Calculated properties

zinc-blende Si0.5Ge0.5 by DFT (PBE) (remark: doubtful: it includes the strain energy of another functional's geometry) => energy relative to the Cm structure 4.65 meV/atom
Ag4AsBr (R-3m) by PBE+D3 => density of states within about 0.2 eV of the Fermi level 0.165 states/eV per atom
orthorhombic tridymite (silica) (C2221) by MACE-MPA-0 (machine-learned potential) => bulk modulus 24 GPa [experiment: SiO2 (amorphous, fused silica): bulk modulus = 38 GPa]
C (Fd-3m), -3% biaxial strain in the (001) plane by DFT (PBEsol) => mean electron effective mass 0.39 electron masses [experiment: unstrained C (diamond, Fd-3m): electron mass = 0.386 m_e (single crystal, conductivity, time-resolved cyclotron resonance)]
HgZnSeTe (R3m) by DFT (PBEsol) (remark: doubtful) => lattice constant c 21.05 Å
SnMgO2, 2D sheet by DFT (r2SCAN) (remark: doubtful) => ionization potential 3.67 eV
zinc-blende InP (F-43m), -1% uniaxial strain along [110] by Vashishta (force field) => volume 25.2 Å³ per atom [experiment: unstrained InP (F-43m): volume = 25.27 Å³/atom (diffraction)]
NbReS4 (P-6m2) by PBE+D3(BJ) => volume 17.8 Å³ per atom